DFT results

With r2SCAN, we obtain for Ag8In3Au [R3m] an average volume per atom of 19.8 Å3/atom.
Calculations on W2Zr3N5 [P-6m2] with TM yield an average DOS within approximately ±0.2 eV of the Fermi level of 0.256 states/eV per atom.
With PET-MAD-S 1.6 (machine-learned potential), we obtain for S1 Se1 Te2 Zn4 [#121] a B_0 of 55 GPa.
Calculations on NbWPtCu [Pmm2] with MS-B86bl yield an average DOS within approximately ±0.2 eV of the Fermi level of 0.688 states/eV per atom and a ⟨v_F⟩ of 3.883 10⁵ m/s.
Calculations on As3 B2 In2 Sb1 [#42] (pressurized to 2 GPa) with r2SCAN yield an average volume per atom of 21.1 Å3/atom.
With PET-OMAD-S (machine-learned potential), we obtain for Al1 Bi1 H1 Rb1 [#160] a G_VRH of 12.40 GPa, a Hill Young's modulus E_H of 31.50 GPa, an elastic constant C11 of 49.68 GPa, an elastic constant C12 of 22.78 GPa, an elastic constant C13 of 7.44 GPa and an elastic constant C33 of 37.37 GPa.
With PBEsol, we obtain for α-La2WO6 (-2.25% biaxial (001) strain at constant perpendicular cell length) (remark: doubtful) a hole conductivity effective mass (directional harmonic mean) of 2.214 m₀.
With HSE06, we obtain for Mg2CoZn3 [R-3m] a lowest zone-center optical phonon frequency (negative if imaginary) of 91.59 cm^-1.
With MACE-MPA-0 (machine-learned potential), we obtain for N1 Pb1 Sc1 Ti1 [#186] an energy difference ΔE with respect to the P-3m1 arrangement having 0% dissimilar-atom pairs of -22.33 meV/atom.
Calculations on urea phase IV (CH4N2O) (pressurized to 1 GPa) with PET-MAD-S 1.6+D3(BJ) (machine-learned potential) yield a lowest zone-center optical phonon frequency (negative if imaginary) of 59.16 cm^-1.
With r2SCAN, we obtain for Ba4 Ga2 Ge1 Ir4 Si1 [#107] an E_f of -0.64 eV atom⁻¹.
Calculations on Cd1 I3 Na1 [#148] (-1% isotropic strain within the (0001) plane) with RS-DDH yield a computed bandgap of 3.79 eV.
Calculations on TaB2 [R-3m] with PET-OMat-S (machine-learned potential) yield a G_VRH of 197.5 GPa, a Hill Young's modulus E_H of 474.6 GPa, an elastic constant C11 of 500.3 GPa, an elastic constant C12 of 85.53 GPa, an elastic constant C13 of 182.5 GPa and an elastic constant C33 of 492.3 GPa. In the lab, TaB2 (P6/mmm) shows a shear modulus of 228 GPa (powder) and a Young's modulus of 551 GPa (powder).
Calculations on B1 La1 Pt3 [#99] with HSE06 yield a computed bandgap of 0.00 eV.
With TASK, we obtain for Ba2 Bi1 O6 Zr1 [#14] an average DOS within approximately ±0.4 eV of the Fermi level of 0.191 states/eV per atom.
With r2SCAN, we obtain for Ag1 Cu1 Ge1 Hg1 Se4 [#40] (+2.4% strain along [100], no Poisson relaxation) an average DOS within approximately ±0.4 eV of the Fermi level of 0.425 states/eV per atom, an energy relative to the unstrained structure of 3.764 meV/atom and an axial stress under uniaxial loading (tensile positive) of 2.062 GPa.